{"compound": "WAlB (tungsten aluminum boride)", "space_group": "Cmcm", "method": "the RPA on formation and cohesion (on r²SCAN's orbitals)", "cohesive energy in the random-phase approximation [eV atom⁻¹]": 6.05, "formation energy from exact exchange plus RPA correlation (EXX+RPA) [eV atom⁻¹]": -0.31}
{"compound": "SrSn3", "space_group": "I4/mmm", "method": "the RPA on formation and cohesion (on r²SCAN's orbitals)", "cohesive energy in the random-phase approximation [eV atom⁻¹]": 3.30}
{"compound": "YCdIn", "space_group": "P-3m1", "method": "the RPA on formation and cohesion (on r²SCAN's orbitals)", "cohesive energy in the random-phase approximation [eV atom⁻¹]": 3.05, "formation energy from exact exchange plus RPA correlation (EXX+RPA) [eV atom⁻¹]": -0.467}
{"compound": "B31 rhodium germanide", "method": "the RPA on formation and cohesion (on r²SCAN's orbitals)", "cohesive energy in the random-phase approximation [eV atom⁻¹]": 5.29, "formation energy from exact exchange plus RPA correlation (EXX+RPA) [eV atom⁻¹]": -0.53, "observed": "formation enthalpy -113.8 kJ/mol (direct synthesis calorimetry)"}
{"compound": "CaZn10Al2", "space_group": "Fmmm", "method": "the RPA on formation and cohesion (on r²SCAN's orbitals)", "cohesive energy in the random-phase approximation [eV atom⁻¹]": 1.57, "formation energy from exact exchange plus RPA correlation (EXX+RPA) [eV atom⁻¹]": -0.10}
{"compound": "B1 calcium oxide", "method": "the RPA on formation and cohesion (on r²SCAN's orbitals)", "cohesive energy in the random-phase approximation [eV atom⁻¹]": 5.24, "formation energy from exact exchange plus RPA correlation (EXX+RPA) [eV atom⁻¹]": -3.24, "observed": "cohesive energy 1062 kJ/mol (heats of formation), formation enthalpy -3.29 eV/atom (298 K, Kubaschewski thermochemical tables)"}
{"compound": "L12 Cu3Au", "space_group": "Pm-3m", "method": "the RPA on formation and cohesion (on r²SCAN's orbitals)", "cohesive energy in the random-phase approximation [eV atom⁻¹]": 3.35, "formation energy from exact exchange plus RPA correlation (EXX+RPA) [eV atom⁻¹]": -0.082, "observed": "formation enthalpy -29 kJ/mol (320 K)"}
{"compound": "SrAu2SnS4", "space_group": "I222", "method": "the RPA on formation and cohesion (on r²SCAN's orbitals)", "cohesive energy in the random-phase approximation [eV atom⁻¹]": 3.58}
{"compound": "SrCaO2", "space_group": "P4/mmm", "method": "the RPA on formation and cohesion (on r²SCAN's orbitals)", "cohesive energy in the random-phase approximation [eV atom⁻¹]": 5.09, "formation energy from exact exchange plus RPA correlation (EXX+RPA) [eV atom⁻¹]": -3.09}
{"compound": "LiSrP", "space_group": "P6_3/mmc", "method": "the RPA on formation and cohesion (on r²SCAN's orbitals)", "cohesive energy in the random-phase approximation [eV atom⁻¹]": 3.25, "formation energy from exact exchange plus RPA correlation (EXX+RPA) [eV atom⁻¹]": -1.149}
{"compound": "rock-salt ZrC", "space_group": "Fm-3m", "method": "the RPA on formation and cohesion (on r²SCAN's orbitals)", "cohesive energy in the random-phase approximation [eV atom⁻¹]": 7.52, "observed": "cohesive energy 7.875 eV per atom (NaCl type)"}
{"compound": "TiFe", "space_group": "Pm-3m", "method": "the RPA on formation and cohesion (on r²SCAN's orbitals)", "cohesive energy in the random-phase approximation [eV atom⁻¹]": 4.76}
{"compound": "Ti6CN2", "space_group": "P42/mnm", "method": "the RPA on formation and cohesion (on r²SCAN's orbitals)", "cohesive energy in the random-phase approximation [eV atom⁻¹]": 6.03}
{"compound": "BaPt2Sn2", "space_group": "P21/m", "method": "the RPA on formation and cohesion (on r²SCAN's orbitals)", "cohesive energy in the random-phase approximation [eV atom⁻¹]": 4.78}
{"compound": "Mg2Ni6B", "space_group": "Fm-3m", "method": "the RPA on formation and cohesion (on r²SCAN's orbitals)", "cohesive energy in the random-phase approximation [eV atom⁻¹]": 3.99, "formation energy from exact exchange plus RPA correlation (EXX+RPA) [eV atom⁻¹]": -0.23}
{"compound": "Al3BN4", "space_group": "Cm", "method": "the RPA on formation and cohesion (on r²SCAN's orbitals)", "cohesive energy in the random-phase approximation [eV atom⁻¹]": 5.57, "formation energy from exact exchange plus RPA correlation (EXX+RPA) [eV atom⁻¹]": -1.28}
{"compound": "Ba4Zn", "space_group": "I4/mmm", "method": "the RPA on formation and cohesion (on r²SCAN's orbitals)", "cohesive energy in the random-phase approximation [eV atom⁻¹]": 1.71, "formation energy from exact exchange plus RPA correlation (EXX+RPA) [eV atom⁻¹]": -0.055}
{"compound": "BeAl2SiN4", "space_group": "I-42m", "method": "the RPA on formation and cohesion (on r²SCAN's orbitals)", "cohesive energy in the random-phase approximation [eV atom⁻¹]": 5.58, "formation energy from exact exchange plus RPA correlation (EXX+RPA) [eV atom⁻¹]": -1.43}
{"compound": "SrCu3Ga2", "space_group": "Cmcm", "method": "the RPA on formation and cohesion (on r²SCAN's orbitals)", "cohesive energy in the random-phase approximation [eV atom⁻¹]": 3.05, "formation energy from exact exchange plus RPA correlation (EXX+RPA) [eV atom⁻¹]": -0.26}
{"compound": "kesterite Ag2ZnGeS4", "space_group": "I-4", "method": "the RPA on formation and cohesion (on r²SCAN's orbitals)", "cohesive energy in the random-phase approximation [eV atom⁻¹]": 3.16, "formation energy from exact exchange plus RPA correlation (EXX+RPA) [eV atom⁻¹]": -0.49, "observed": "Ag2ZnGeS4 (phase not stated): formation enthalpy -449.2 kJ/mol (298 K)"}
{"compound": "Tl7Bi", "space_group": "I4/mmm", "method": "the RPA on formation and cohesion (on r²SCAN's orbitals)", "cohesive energy in the random-phase approximation [eV atom⁻¹]": 2.26, "formation energy from exact exchange plus RPA correlation (EXX+RPA) [eV atom⁻¹]": 0.00, "observed": "Tl7Bi (phase not stated): formation enthalpy -23 kJ/mol (298 K)"}
{"compound": "Co3Ni", "space_group": "Pm-3m", "method": "the RPA on formation and cohesion (on r²SCAN's orbitals)", "cohesive energy in the random-phase approximation [eV atom⁻¹]": 4.25}
{"compound": "BaS3 (barium trisulfide)", "space_group": "P-42_1m", "method": "the RPA on formation and cohesion (on r²SCAN's orbitals)", "cohesive energy in the random-phase approximation [eV atom⁻¹]": 3.81, "formation energy from exact exchange plus RPA correlation (EXX+RPA) [eV atom⁻¹]": -1.307}
{"compound": "MgPdBe4", "space_group": "F-43m", "method": "the RPA on formation and cohesion (on r²SCAN's orbitals)", "cohesive energy in the random-phase approximation [eV atom⁻¹]": 3.28, "formation energy from exact exchange plus RPA correlation (EXX+RPA) [eV atom⁻¹]": -0.332}
{"compound": "zinc-blende GeSi", "space_group": "F-43m", "method": "the RPA on formation and cohesion (on r²SCAN's orbitals)", "cohesive energy in the random-phase approximation [eV atom⁻¹]": 4.16, "formation energy from exact exchange plus RPA correlation (EXX+RPA) [eV atom⁻¹]": 0.003}
{"compound": "SrTe2", "space_group": "I4/mcm", "method": "the RPA on formation and cohesion (on r²SCAN's orbitals)", "cohesive energy in the random-phase approximation [eV atom⁻¹]": 3.34, "formation energy from exact exchange plus RPA correlation (EXX+RPA) [eV atom⁻¹]": -1.355}
{"compound": "S", "space_group": "R-3", "method": "the RPA on formation and cohesion (on r²SCAN's orbitals)", "cohesive energy in the random-phase approximation [eV atom⁻¹]": 2.69, "formation energy from exact exchange plus RPA correlation (EXX+RPA) [eV atom⁻¹]": 0.04, "observed": "S (Fddd): cohesive energy 66 kcal/mol (heat of sublimation); S (monoclinic, P21/c): formation enthalpy 0.071 kcal/mol, or 0.00308 eV/atom (298.15 K)"}
{"compound": "PtIn6Ga2O8", "space_group": "Fm-3m", "method": "the RPA on formation and cohesion (on r²SCAN's orbitals)", "cohesive energy in the random-phase approximation [eV atom⁻¹]": 4.36}
{"compound": "Pd7Ga", "space_group": "Fm-3m", "method": "the RPA on formation and cohesion (on r²SCAN's orbitals)", "cohesive energy in the random-phase approximation [eV atom⁻¹]": 3.75, "formation energy from exact exchange plus RPA correlation (EXX+RPA) [eV atom⁻¹]": -0.283}
{"compound": "Ir9In5B4", "space_group": "P-62m", "method": "the RPA on formation and cohesion (on r²SCAN's orbitals)", "cohesive energy in the random-phase approximation [eV atom⁻¹]": 5.78}
{"compound": "LiMnO4·3H2O", "space_group": "P6_3mc", "method": "the RPA on formation and cohesion (on r²SCAN's orbitals)", "cohesive energy in the random-phase approximation [eV atom⁻¹]": 3.53}
{"compound": "RhBO3", "space_group": "R-3c", "method": "the RPA on formation and cohesion (on r²SCAN's orbitals)", "cohesive energy in the random-phase approximation [eV atom⁻¹]": 5.46, "formation energy from exact exchange plus RPA correlation (EXX+RPA) [eV atom⁻¹]": -1.73}